DFT results

Calculations on MoPO5 [C2/c, #15] (pressure: 2 GPa) with N12 yield a V/N of 12.1 Å^3/atom. Experimentally, MoPO5 (Cc) at ambient pressure has a volume of 12.23 Å³/atom (300 K, diffraction). With PBEsol, we obtain for Al5Ni4Ta [P4/mmm, #123] a V/N of 12.6 Å^3/atom. With LDA, we obtain for Au3Sn [Fm-3m] a V/N of 18.4 Å^3/atom. Calculations on rhombohedral MoLu6O12 with r2SCAN yield a V/N of 12.7 Å^3/atom.